{"formula": "rock-salt NbC", "sg": "Fm-3m", "case": "(001) surface, 13.4 Å film", "xc": "RPBE", "remark": "doubtful: it includes the strain energy of another functional's geometry", "surface energy σ [J/m2]": 1.16, "measured": "NbC (Fm-3m): mean surface energy = 2.35 J/m²"}
{"formula": "rhombohedral InCuSTe", "sg": "R3m, no. 160", "xc": "GGA-PBEsol", "volume [Å3/atom]": 25.3}
{"formula": "monoclinic PdPt7GeSi7", "sg": "Pm, no. 6", "xc": "r²SCAN", "density of states within about 0.4 eV of the Fermi energy [states/eV per atom]": 0.251}
{"formula": "sphalerite (zinc sulfide)", "case": "(110) surface plane, 5.7 Å thin film", "xc": "LDA", "conduction band minimum below the vacuum level [eV]": 3.79, "measured": "electron affinity = 3.8 eV ((110) face, photoemission ionisation energy minus band gap)"}
{"formula": "WSSe", "sg": "P3m1", "case": "neutral Se vacancy (site 4 of 4), 36-atom cell, from the pure elements", "xc": "r²SCAN+rVV10", "remark": "doubtful: it includes the strain energy of another functional's geometry", "ΔEf [eV]": 2.75}
{"formula": "baddeleyite-type titanium dioxide(100)", "sg": "P21/c, no. 14", "case": "9.4 Å thin film", "xc": "HSEsol", "ionisation energy [eV]": 8.70, "measured": "TiO2 (anatase, I41/amd): ionisation energy = 7.3 eV (valence band maximum relative to vacuum)"}
{"formula": "In4Ga4S3Se5", "sg": "Pm", "xc": "PBE+D3(BJ)", "lattice parameter along the a axis [angstrom]": 6.647, "b [angstrom]": 3.834, "c-axis lattice parameter [angstrom]": 16.21}
{"formula": "trigonal AlGa3In2Sb6", "sg": "P3m1, no. 156", "case": "Ge at the In position (site 2 of 2), 1/6 substitution", "xc": "r²SCAN", "lattice parameter along the a axis [angstrom]": 4.428, "c-axis lattice parameter [angstrom]": 21.85, "average distance from the impurity site to the 4 nearest atoms [angstrom]": 2.693, "volume change per atom [%]": -0.336}